crystal  symmetry  case  theory  remark  calculated band gap [eV]  observed
Al2NP (11-20)  P3m1, #156  3.5 Å thick  PBEsol+D3  -  2.65  -
anti-litharge copper(I) iodide  -  2D form, number of layers: 5  GLLB-SC  -  3.30  bulk CuI (cubic (Td)): band gap 3.12 eV (single crystal, direct)
ordered GaSe0.5S0.5  R3m, #160  2D form, number of layers: 3  HSE06@PBE  -  2.11  -
In5GaSe6  Cm, #8  2D form, number of layers: 2  HSE06@PBE  -  1.66  -
In3PAs2  P3m1  -  HSE06  -  0.72  In3PAs2 (alloy, F-43m): band gap 0.7 eV (0 K, transmission edge and photoluminescence)
Rh (rhodium)  -  (311) surface, 17.1 Å thick  PW91  -  0.00  bulk Rh (Fm-3m): band gap 0 eV (a metal, no gap)
β-silicon nitride (0001)  -  5.9 Å thick  HSE06@PBE  -  3.73  bulk Si3N4 (amorphous): band gap 5.0 eV (stoichiometric)
Li3AuS2  Ibam  (010) surface, 11.2 Å film  HSE06@PBE  -  2.81  -
PbSiAs2  R3m, #160  -  HSE06  doubtful: so small a gap may close between the k-points  0.05  -
wurtzite GaN  P63mc  -  PBEsol  -  1.68  band gap 3.5 eV (wurtzite)
CaSn (010)  Cmcm, #63  11.3 Å thick  LDA  -  0.00  -
YIn2AlN4  Pmm2, #25  -  r2SCAN  -  0.70  -
Sn2Ge3SeTe4  Cm  -  r2SCAN  -  0.23  -
Cd3S2Se (010)  Imm2, #44  12.6 Å thick  r2SCAN  -  1.68  -
Na2Zn2S3  P2_1/c, #14  -  HSE06@PBE  -  3.22  Na2Zn2S3 (C2/c): band gap 3.6 eV (powder, diffuse reflectance)
SnGe2Se2Te  P3m1, #156  -  HSE06  -  0.64  -
Na2PdC2 (11-20)  P-3m1, #164  4.5 Å thick  HSE06@PBE  -  2.05  bulk Na2PdC2 (P-3m1): smallest direct gap 2.09 eV (powder, diffuse reflectance)
α-quartz germanium dioxide  -  -  PBE0@PBE  -  5.82  band gap 6.6 eV (hexagonal, quartz type)
PbSnSeTe  R3m  (11-20) surface, 8.8 Å film  HSE06@PBE  -  1.17  -
ScBSO2  Cc  -  B3LYP  -  4.74  -
SnPb5Ge6Si8  Pm, #6  -  LDA  -  0.00  -
Zr3Ge3N8  C2  -  PBE0@PBE  -  3.60  -
InGaPAs (010)  Cm, #8  6.2 Å thick  HSE06@PBE  -  1.09  -
rocksalt tin telluride (001)  Fm-3m, #225  15.7 Å thick  HSEsol  -  0.50  bulk SnTe (Fm-3m): band gap 0.18 eV
ordered Ga0.6Al0.4P (11-20)  R3m, #160  7.8 Å thick  HSE06+D3(BJ)  -  2.04  -
HfZr2TiO8  I-4, #82  -  PBE  -  3.46  -
SnSi4C3Ge2 (11-20)  R3m, #160  3.5 Å thick  PBE  -  0.60  -
double perovskite Sr2AlTaO6  Fm-3m  -  HSE06@PBE  -  5.44  -
MoReS4  Cm, #8  2D form, 1L nanosheet  LDA  -  0.00  -
Janus PtSSe  -  2D form, 1L nanosheet  LDA  -  1.44  -
Sc2SeTe2  P-6m2, #187  -  r2SCAN  doubtful: the gap is so narrow that the bands may be crossed or inverted  0.12  -
CaO (calcium oxide)  -  -  PBE+D4  -  3.61  band gap 6.9 eV (rocksalt)